crystal  space group  theory  remark  formation energy [eV atom⁻¹]  experiment
tetragonal Hf₂TaWN₂ (hafnium tantalum tungsten nitride)  P4mm  r²SCAN  -  -0.53  -
vacancy-ordered double perovskite cesium tellurium chloride  -  PET-MAD-S 1.6 (machine-learned potential)  -  -1.55  -
IrAgNiAl3  P4mm  PET-OMat-S (machine-learned potential)  -  -0.55  -
orthorhombic TiTaCu₂ intermetallic  Pmmm  PET-OMat-S (machine-learned potential)  -  0.04  -
hexagonal TaNb₂CN₂  P6̄m2  PET-MAD-S 1.6 (machine-learned potential)  -  -1.08  -
rhombohedral ScAlN₂ (scandium aluminum nitride)  R3m  PET-OMat-S+D3(BJ) (machine-learned potential)  -  -1.53  -
rhombohedral TiNbC (titanium niobium carbide)  R3m  r2SCAN+SOC  doubtful: it includes the strain energy of another functional's geometry  -0.66  -
tetragonal ZrNb₂CN₂  I4/mmm  RPBE  doubtful: it includes the strain energy of another functional's geometry  -0.90  -
Ru3Rh  Pm-3m  MACE-MPA-0 (machine-learned potential)  -  0.09  -
Nb2CIn MAX phase  P63/mmc  MACE-MPA-0 (machine-learned potential)  -  -0.46  -
L12 scandium trialuminide  Pm3̄m  GGA-PBE  -  -0.46  formation enthalpy = -0.451 eV/atom (L12 ordered cubic, 300 K)
Al2PSb  P3m1  PET-OMAD-S (machine-learned potential)  -  -0.27  -
tetragonal TaSi₂C₃  I4̄m2  PET-OMAD-S (machine-learned potential)  -  0.02  -
orthorhombic SnW₃O₈ (tin tungsten oxide)  Immm  GGA-PBEsol  -  -1.82  -
VNbCP  R3m  PW91  doubtful: it includes the strain energy of another functional's geometry  -0.63  -
rhombohedral HfVN₂ (hafnium vanadium nitride)  R3m  GGA-PBEsol  -  -1.19  -
zincblende magnesium selenide  -  SCAN  -  -1.44  MgSe (phase not stated): formation enthalpy = -272.9 kJ/mol
cubic CsK₃H₄ (cesium potassium hydride)  Pm3̄m  GGA-PBEsol  -  -0.18  -
trigonal Pt₂In₃ intermetallic  P3̄m1  r²SCAN  -  -0.60  -
tetragonal BAl₂P₂As  I4̄m2  PET-OMat-S+D3(BJ) (machine-learned potential)  -  -0.23  -
rock-salt CdS  Fm-3m  GGA-PBEsol  -  -0.57  CdS (α (hexagonal), P63mc): formation enthalpy = -162 kJ/mol (298 K)
trigonal GaB₂N₂P  P3m1  GGA-PBEsol  -  -0.46  -
famatinite-type InGa3P4  I-42m  GGA-PBEsol  -  -0.34  -
cubic Ca₃GeAs  Pm3̄m  GGA-PBEsol  -  -0.51  -
B2 CuZn  -  GGA-PBEsol  -  -0.10  formation enthalpy = -23.9 kJ/mol
Ti₂CS MAX phase  -  PET-MAD-S 1.6 (machine-learned potential)  -  -1.47  -
B2 SbIn  -  PET-OMAD-S (machine-learned potential)  -  0.09  SbIn (zincblende, F-43m): formation enthalpy = -30.5 kJ/mol (300 K)
scheelite-type NaO₄I  -  MACE-MPA-0 (machine-learned potential)  -  -0.84  formation enthalpy = -429.28 kJ/mol (298 K)
tetragonal LaPd₂Pb intermetallic  P4/mmm  LDA  -  -0.55  -
hexagonal HfNbN₂ (hafnium niobium nitride)  P6̄m2  PET-OMAD-S (machine-learned potential)  -  -1.61  -
hexagonal Ag₂CuIn intermetallic  P6̄m2  r2SCAN+D3(BJ)  -  0.14  -
xenotime yttrium phosphate  I4₁/amd  GGA-PBE  -  -2.99  -